First-principles data

| crystal | space group | case | functional | remark | volume per atom [A^3/atom] | measured |
|---|---|---|---|---|---|---|
| Co3Pt2Mn | C2/m | +1.5% axial strain in the [010] direction | HSE06 | doubtful: the cell isn't fully relaxed | 14 | - |
| V3Cr3Sb2 | R32 | at 20 GPa | PET-MAD-S 1.6 (machine-learned potential) | - | 13 | - |
| Cs2PoI6 | Fm-3m | - | PBEsol | - | 45 | volume = 45.52 Å³/atom (diffraction) |
| Cs2SiF6 | Fm-3m | - | PBEsol | - | 19 | volume = 19.52 Å³/atom (diffraction) |
| In4NP2Sb | P3m1 | - | r2SCAN | - | 25 | - |
| Cs2HAuCl6 | I4/mmm | - | r2SCAN | - | 29 | - |
| Hf3V2Ti3 | Immm | under 4 GPa | PBEsol | - | 17 | - |
| Hf4TiAl3 | Fmmm | +4.5% biaxial strain in the (001) plane | r2SCAN | - | 20 | - |
| Mo3NbSe7Te | P3m1 | - | rev-vdW-DF2 | - | 21 | - |
| BiNaS2 | R3m | - | WC | - | 24 | - |
| LaSc5SiSe3S2 | Cm | - | PET-OMat-S (machine-learned potential) | - | 21 | - |
| Ti4Si2SnPb | P2/m | - | MACE-MPA-0 (machine-learned potential) | - | 19 | - |
| MgCd4Zn3S8 | P3m1 | -0.8% uniaxial strain along [0001] | PBEsol | - | 22 | - |
| AlGa7Te2Se6 | P3m1 | - | r²SCAN+D3(BJ) | - | 26 | - |
| ZnK2Rb2P2 | R-3m | - | HSE06 | - | 37 | - |
| TaSi3C4 | Amm2 | under 6 GPa | PET-OMAD-S (machine-learned potential) | - | 11 | - |
| WO2 | I41/amd | - | rev-vdW-DF2 | - | 11 | WO2 (P21/c): volume = 11.09 Å³/atom (diffraction) |
| wurtzite HgTe | P63mc | - | AM05 | - | 35 | HgTe (F-43m): volume = 34.01 Å³/atom (diffraction) |
| SnBaK2I6 | R3 | under 1 GPa | r2SCAN | - | 46 | - |
| B3N2As | Fmm2 | - | r²SCAN+D3(BJ) | - | 12 | - |
| ScTaCoSi2 | C2/m | -1% biaxial strain in the (010) plane | PBEsol | - | 14 | - |
| BaNbF6 | Fm-3m | - | r2SCAN | - | 24 | - |
| Pb6PtSr | P4/mmm | - | r2SCAN | - | 32 | - |
| In5CoYb | P4/mmm | - | MACE-MPA-0 (machine-learned potential) | - | 23 | volume = 22.07 Å³/atom (diffraction) |
| GaCoSm | P4/nmm | - | PBEsol | - | 19 | GaCoSm (Pnma): volume = 18.65 Å³/atom (diffraction) |
| ZrZnCu2Se4 | Ama2 | - | r2SCAN | - | 21 | - |
| Al3AuIn3Ge2 | P-62m | +2.4% biaxial strain parallel to (10-10) | r2SCAN | - | 21 | - |
| C20H17N3O3 | P1 | under 1.5 GPa | HSE06+D3(BJ) | doubtful: the cell isn't fully relaxed | 9 | C20H17N3O3 (P1) at ambient pressure: volume = 10.45 Å³/atom (293 K, diffraction) |
| Co10WNb | P312 | under 3 GPa | SevenNet-0 (machine-learned potential) | - | 12 | - |
| AlIrLu | P-62m | -1.2% biaxial strain parallel to (0001) | HSE12s+SOC | - | 18 | - |
| SnInO3 | P-31m | -0.8% biaxial strain parallel to (0001) | r2SCAN | - | 17 | - |
| B2 FeCo | - | +1.6% axial strain in the [001] direction | PET-OMat-S (machine-learned potential) | - | 12 | unstrained FeCo (Pm-3m): volume = 11.66 Å³/atom (diffraction) |